Computed values

We ran r2SCAN+SOC on Gd₃AlO [P4̄m2] (at a pressure of 6 GPa) and found that its total magnetic moment per atom is 0.0 μ_B/atom. We ran DFT-r2SCAN on BiTiF₆ [R3̄] (ε = +1.5% along [0001], all other strain components zero) and found that its mean nearest-neighbor separation is 2.015 Å, its minimum distance from Bi to its nearest neighbors is 2.281 Å and its longest Bi–neighbour distance in the first coordination sphere is 2.281 Å. We ran LDA (VWN) on CoCu2Al3 [P-3m1] (on the lattice of PtCu2Al3) and found that its density of states N(E) averaged over approximately EF ± 0.2 eV is 0.316 states/eV per atom. When Rh₂CoAl₃ [P4/mmm] is calculated with DFT-r2SCAN, the density of states N(E) averaged over approximately EF ± 0.2 eV is 0.230 states/eV per atom, the electron spin polarization in an energy window around EF is 42.16 %, the G_VRH is 121.8 GPa, the VRH-averaged elastic modulus E is 304.9 GPa, the elastic stiffness constant C11 is 346.9 GPa and the elastic stiffness constant C12 is 135.5 GPa. We ran DFT (LDA) on Zr₃SSe₃Te₂ [P3m1] ((0001) in-plane biaxial strain of +2.4%, no out-of-plane cell relaxation) and found that its density of states N(E) averaged over approximately EF ± 0.2 eV is 0.209 states/eV per atom. We ran PBEsol+DMFT on pyrochlore Lu₂V₂O₇ [Fd3̄m] (at a pressure of 4 GPa) and found that its largest persistent d-electron local moment in the paramagnet is 0.983 μ_B and its largest equal-time local magnetic moment of any d shell is 1.523 μ_B. When MgHg₄SeTe₄ [Imm2] is calculated with PET-OMAD-S (machine-learned potential), the G_VRH is 10.87 GPa, the VRH-averaged elastic modulus E is 29.98 GPa, the Poisson's ratio (Hill) is 0.379, the polycrystalline P-wave velocity is 2.803 km/s, the shear sound speed (polycrystalline) is 1.238 km/s and the Debye temperature derived from elastic moduli is 129.5 K. When Nb2TaW6 [C2/m] is calculated with DFT-r2SCAN, the density of states N(E) averaged over approximately EF ± 0.2 eV is 0.405 states/eV per atom. We ran rVV10 on Ir₇Ge [Fm3̄m] and found that its density of states N(E) averaged over approximately EF ± 0.2 eV is 0.776 states/eV per atom. We ran r2SCAN+D3(BJ) on C12H8AgN5O3 [C2] (at 2 GPa) and found that its lattice parameter a is 26.63 Å, its cell length b is 6.205 Å, its c lattice constant is 3.408 Å, its mass density is 2.244 g cm⁻³, its mean nearest-neighbor separation is 1.192 Å and its minimum distance from H to its nearest neighbors is 1.078 Å. Measurements on NiTi (P21/m) at ambient pressure find a volume of 13.73 Å³/atom (diffraction). We ran MEAM (force field) on B2 NiTi [Pm-3m] (at 4 GPa) and found that its cell volume per atom is 13 Å³/atom. We ran DFT-PBEsol on LaCoAlGa [Cmc21] and found that its cell volume per atom is 18 Å³/atom.